Simulation summary

r²SCAN+rVV10 run on CsSb2Br7 (Fmm2) finished: volume per atom = 36.2 Å^3/atom
DFT-PBEsol run on GaLa₃ (Pm3̄m, no. 221) finished: volume per atom = 28.3 Å^3/atom
DFT-r2SCAN run on SnPbLi₂S₄ (I4̄2m, no. 121) finished: volume per atom = 22.3 Å^3/atom
r²SCAN+rVV10 run on RbRh2P2 (I4/mmm) finished: volume per atom = 20.6 Å^3/atom
r²SCAN+U run on CrNi₂LiO₄ (Fmmm, no. 69) finished: volume per atom = 8.9 Å^3/atom
DFT-HSE06 run on PbPtO2 (Imma) finished: volume per atom = 15.4 Å^3/atom
DFT-r2SCAN run on Tl4GeO4 (I-4) finished: volume per atom = 22.4 Å^3/atom
r²SCAN+rVV10 run on Al₂NaKTe₄ (I4̄, no. 82) finished: volume per atom = 33.8 Å^3/atom
DFT-HSE06 run on CuRbO (Pnma, no. 62) finished: volume per atom = 23.6 Å^3/atom [measured: CuRbO (I4/m): volume = 22.12 Å³/atom (diffraction)]
DFT-r2SCAN run on TaCu₃Te₃Se (R3m, no. 160) finished: volume per atom = 25.6 Å^3/atom
DFT-r2SCAN run on MgAlB4 (P6/mmm) finished: volume per atom = 8.9 Å^3/atom
DFT-r2SCAN run on Li2Be2O3 (C2/m) finished: volume per atom = 8.0 Å^3/atom
DFT-r2SCAN run on NbZrP (P6̄2m, no. 189) finished: volume per atom = 17.1 Å^3/atom [measured: NbZrP (Pnma): volume = 17.08 Å³/atom (diffraction)]
r²SCAN+rVV10 run on K₃SbSe₃S (Cmc2₁, no. 36) finished: volume per atom = 30.7 Å^3/atom
r²SCAN+rVV10 run on Rb2GeTe2Se (C2/m) finished: volume per atom = 38.5 Å^3/atom
r²SCAN+rVV10 run on TlPd₅CsTe₂ (P6̄m2, no. 187) finished: volume per atom = 22.7 Å^3/atom